Calculated properties

crystal, symmetry, case, method, remark, result, experiment
monoclinic C5FeO5, "C2/c, #15", -1% isotropic strain within the (001) plane, rVV10, -, cell volume per atom 15.0 Å3/atom, unstrained C5FeO5 (C2/c): volume 16.01 Å³/atom (diffraction)
monoclinic Si7C, "Pm, #6", +3% isotropic strain within the (100) plane, r2SCAN meta-GGA, -, maximum first-shell Si–neighbour separation r_max 2.511 angstrom; εzz (z normal to the (100) plane) -0.735 %, -
orthorhombic Hf3BN2, "Immm, #71", -, HSE06 hybrid DFT, doubtful: it includes the strain energy of another functional's geometry, enthalpy of formation -1.57 eV/atom, -
monoclinic HfZr2VN4 (hafnium zirconium vanadium nitride), "Cm, #8", under uniaxial strain of -1.5% in the [100] direction, PBEsol+DMFT, -, calculated Eg 0.00 eV, -
In6NP4As, P3m1, -, r2SCAN meta-GGA, -, enthalpy of formation -0.23 eV/atom, -
cubic Zr-Cu-Mg compound ZrCu4Mg, "F-43m, #216", -, GGA-PBEsol, -, enthalpy of formation -0.16 eV/atom, -
tetragonal CoPtPdSi3 (cobalt platinum palladium silicide), "P4mm, #99", at 15 gigapascals, GGA-PBEsol, -, cell volume per atom 12.0 Å3/atom, -
monoclinic RbAgCdS2 (rubidium silver cadmium sulfide), "P2/c, #13", -, r2SCAN meta-GGA, -, cell volume per atom 27.1 Å3/atom, -
orthorhombic CO2, "Pnma, #62", -, DFT-LDA, -, minimum optical phonon frequency ω_min at the Γ point (imaginary modes negative) 77.21 cm⁻¹, -
tetragonal Ta-Cr compound Ta8Cr, "I4/mmm, #139", -, BEEF-vdW, -, D(E) averaged from about 0.2 eV below to about 0.2 eV above EF 1.325 states/eV per atom, -
rhombohedral Co-Ni-In compound Co2NiIn2, "R3m, #160", -, r2SCAN meta-GGA, -, cell volume per atom 14.9 Å3/atom, -
NpPt, Cmcm, +3% biaxial strain in the (001) plane, r2SCAN meta-GGA, -, D(E) averaged from about 0.2 eV below to about 0.2 eV above EF 0.887 states/eV per atom; mean Fermi speed 3.843 10⁵ m/s; spin polarisation near the Fermi level 36.30 %; maximum local spin moment 3.684 μ_B; strain energy Es 10.59 meV atom⁻¹; average in-plane stress (tensile positive) 2.518 GPa, -
cubic K2ZrTaO6 (potassium zirconium tantalum oxide), "Fm-3m, #225", "(001) plane strained biaxially by +2.25%, remaining dimensions unchanged", HSE06 hybrid DFT, -, calculated Eg 0.00 eV, -
rhombohedral RbNCO, "R3m, #160", -, G0W0+BSE, -, lowest direct exciton binding energy 2.311 eV; lowest dipole-allowed exciton energy 5.511 eV; n_BSE(589 nm) 1.444, -
monoclinic AgTe2O5, "C2/c, #15", using the AgSe2O5 cell parameters, rev-vdW-DF2, -, D(E) averaged from about 0.4 eV below to about 0.4 eV above EF 0.241 states/eV per atom, -
cubic U-V compound UV2, "Fd-3m, #227", under uniaxial strain of +1.5% in the [001] direction, r2SCAN meta-GGA, -, D(E) averaged from about 0.2 eV below to about 0.2 eV above EF 1.828 states/eV per atom; strain energy Es 1.844 meV atom⁻¹; uniaxial stress (tension positive) 2.468 GPa, -
tetragonal Zr-Ru-Pt compound Zr3Ru2Pt, "P4/mmm, #123", -, MACE-MPA-0 (machine-learned potential), -, shear modulus (VRH average) 38.31 GPa; E_VRH 107.1 GPa; c11 248.4 GPa; c12 135.3 GPa; c13 159.6 GPa; c33 186.0 GPa, -
monoclinic CaIn4As2 (calcium indium arsenide), "C2/m, #12", -, PET-OMat-S (machine-learned potential), -, minimum optical phonon frequency ω_min at the Γ point (imaginary modes negative) 33.63 cm⁻¹, -
rhombohedral CoNi3GeSi3, "R3, #146", +3% isotropic strain within the (0001) plane, rMS-RPBEl, -, D(E) averaged from about 0.2 eV below to about 0.2 eV above EF 0.340 states/eV per atom, -
MgSc4Al5, P4/mmm, +3% biaxial strain in the (001) plane, r²SCAN+D3(BJ), -, cell volume per atom 18.8 Å3/atom, -
trigonal Nb3CrC2N2, "P3m1, #156", ISPIN = 1, GGA-PBEsol, -, cell length a 2.957 angstrom; unit-cell edge length c 10.62 angstrom; ρ_calc 7.904 g/cm³; mean NN distance 2.131 angstrom, -
orthorhombic Ni-Cu-Al compound Ni6Cu5Al, "Immm, #71", under uniaxial strain of +2% in the [010] direction, PET-OMat-S (machine-learned potential), -, cell volume per atom 11.3 Å3/atom, -
cubic Nb-Mn-Ga compound NbMn2Ga, "Fm-3m, #225", using the MoMn2Ga cell parameters, MACE-MPA-0 (machine-learned potential), -, bulk modulus B 234 GPa, -
tetragonal Mo2B, -, under uniaxial strain of +1% in the [001] direction, GGA-PBEsol, -, D(E) averaged from about 0.2 eV below to about 0.2 eV above EF 0.683 states/eV per atom; strain energy Es 1.319 meV atom⁻¹; uniaxial stress (tension positive) 3.516 GPa, -
pyrite-type PbO2, "Pa-3, #205", under uniaxial strain of +3% in the [111] direction, GGA-PBEsol, -, strain energy Es 6.243 meV atom⁻¹; uniaxial stress (tension positive) 5.338 GPa, -
trigonal HfTi3Bi2P2 (hafnium titanium bismuth phosphide), "P3m1, #156", -, r2SCAN meta-GGA, -, enthalpy of formation -0.87 eV/atom, -
monoclinic Au2GaSe3 (gold gallium selenide), "Cc, #9", -, HSE06 hybrid DFT, doubtful: it includes the strain energy of another functional's geometry, enthalpy of formation -0.21 eV/atom, -
rhombohedral Ti-Ru-Zn compound Ti3Ru4Zn, "R-3m, #166", -, PET-OMat-S (machine-learned potential), -, c44 77.87 GPa; ν_VRH 0.323; aggregate compressional wave velocity VP 5.825 km/s; polycrystalline shear wave velocity 2.980 km/s; Debye temperature ΘD from the average sound velocity 408.9 K, -
Sn7S5SeTe, R3m, -, r2SCAN meta-GGA, -, enthalpy of formation -0.37 eV/atom, -
rhombohedral NbSn2S6 (niobium tin sulfide), "R-3, #148", -, MS-B86bl, -, D(E) averaged from about 0.2 eV below to about 0.2 eV above EF 0.256 states/eV per atom, -
tetragonal Cu-Pt-Al compound Cu2PtAl3, "P4/mmm, #123", -, r2SCAN meta-GGA, -, D(E) averaged from about 0.2 eV below to about 0.2 eV above EF 0.233 states/eV per atom; shear modulus (VRH average) 45.96 GPa; E_VRH 125.2 GPa; c11 163.3 GPa; c12 149.1 GPa; c13 126.6 GPa, -
Hf2O, P-3m1, -, mBEEF, -, D(E) averaged from about 0.2 eV below to about 0.2 eV above EF 0.216 states/eV per atom; mean Fermi speed 6.750 10⁵ m/s, -